Computed values

1. CoW7 [Im-3m]: DFT-r2SCAN N(E) within ~0.2 eV of EF 0.515 states/eV per atom, DOS spin polarization near EF 22.37 %, maximum local spin moment 1.855 Bohr magnetons
2. ordered Sc0.25Ga0.5Al0.25N [P3m1]: PET-OMAD-S (machine-learned potential) (remark: without LO-TO splitting) highest-frequency Γ mode without LO–TO splitting 737 1/cm
3. CoPd3Pt4Si8 [Pm], +1.2% uniaxial strain along [100]: DFT-r2SCAN a-axis length 5.586 Å, b-axis lattice constant 3.494 Å, unit cell dimension c 11.95 Å, theoretical density 9.850 g/cm³, avg. NN distance rNN 2.385 Å, shortest bond length from Si to its first coordination sphere 2.307 Å
4. BiSb5Te9, 2D sheet, +2% uniaxial strain in its plane, at right angles to a shortest lattice vector: DFT-PBE effective mass of electrons 0.10 m0
5. barium titanate (BaTiO3) [C222_1], +0.5% uniaxial strain along [001]: WC effective mass of electrons 0.83 m0; vs lab value: unstrained BaTiO3 (phase not stated): electron mass 10 m_e (smallest effective mass, slightly oxygen-deficient)
6. MoO9W2 [Cmmm], -2% uniaxial strain along [010]: DFT-PBE calculated lowest direct bandgap 0.901 eV
7. MnP-type nickel monosilicide [Pnma]: DFT-PBE first-shell Ni bond distance (max.) 2.699 Å
8. 1T-hafnium diselenide [P-3m1]: GW (G0W0@PBE) calculated band gap 0.93 eV; vs lab value: band gap 1.13 eV (CdI2 type, indirect, optical absorption)
9. ordered PtGe0.375Si0.625 [Pm], +1% uniaxial strain along [100]: DFT-r2SCAN first-shell Ge bond distance (max.) 2.957 Å, mean transverse normal strain -0.336 %
10. B2 AlSc, +2.4% biaxial strain in the (001) plane: revPBE calculated band gap 0.00 eV
11. CdZn3S4 [P3m1], -0.75% biaxial strain in the (10-10) plane: Stillinger-Weber (force field) volume 20.8 Å³ per atom
12. zirconium silicate (ZrSiO4) [Cmmm], at 6 GPa: PBE0@PBE calculated lowest direct bandgap 4.109 eV
13. ordered In0.5Al0.5Bi [R-3m], on the lattice of InAlSb2: DFT-PBEsol N(E) within ~0.2 eV of EF 0.517 states/eV per atom, average vF 9.302 10⁵ m/s
14. AlInO3 [Imma]: MACE-MPA-0 (machine-learned potential) compression modulus 179 GPa
15. silver sulfide (Ag2S) [Cmcm], started as Cmc21: DFT-r2SCAN formation energy -0.13 eV atom⁻¹; vs lab value: Ag2S (α): formation enthalpy -32.6 kJ/mol (298.15 K)
16. MoS7SeTi3 [P3m1], +2.4% uniaxial strain along [11-20]: PBE+D3(BJ) (remark: doubtful) N(E) within ~0.4 eV of EF 0.334 states/eV per atom
17. Ni [I4/mmm], at 8 GPa: MACE-MPA-0 (machine-learned potential) volume 10.6 Å³ per atom; vs lab value: Ni (Fm-3m) at ambient pressure: volume 10.94 Å³/atom (293 K, diffraction)
18. Cd5HgS3Te3 [P3m1], -1% biaxial strain in the (11-20) plane: Stillinger-Weber (force field) total energy per atom referenced to zero strain 1.721 meV/atom, average in-plane stress (tensile positive) -0.939 GPa
19. Mn2NiSn [Ama2]: DFT-PBE volume 13.9 Å³ per atom
20. BiCu3S3 [R-3], -0.8% biaxial strain in the (0001) plane: DFT-PBE total energy per atom referenced to zero strain 0.887 meV/atom, average in-plane stress (tensile positive) -0.955 GPa
21. HInO2 [Pmn2_1]: DFT-PBEsol a-axis length 3.293 Å, b-axis lattice constant 4.555 Å, unit cell dimension c 5.295 Å, theoretical density 6.182 g/cm³, avg. NN distance rNN 1.433 Å, shortest bond length from O to its first coordination sphere 1.086 Å; vs lab value: a = 3.27, b = 4.56, c = 5.26 Å (diffraction, on the paper's own axes), density 6.25 g/cm³ (X-ray density)
22. Ga2Al2SbAs3 [Fmm2], +5.4% shear strain between [001] and [010]: DFT-r2SCAN calculated lowest direct bandgap 0.903 eV
23. ordered Cd0.2Zn0.8S [R3m], +1.2% biaxial strain in the (10-10) plane: Stillinger-Weber (force field) volume 21.0 Å³ per atom
24. TaNb2CN2 [Imm2], -3% biaxial strain in the (001) plane: DFT-r2SCAN volume 10.6 Å³ per atom